Calculated properties

crystal & space group & system & observed & theory & result \\
\hline
cubic LaAlO$_{3}$ & - & at 3 GPa & LaAlO3 (Pm-3m) at ambient pressure: volume 11.11 Å³/atom (diffraction) & LDA & volume 10.4 Å³ per atom \\
Ti$_{4}$CrN$_{5}$ & I4/m & - & - & PBEsol & net magnetic moment 0.15 μB per atom \\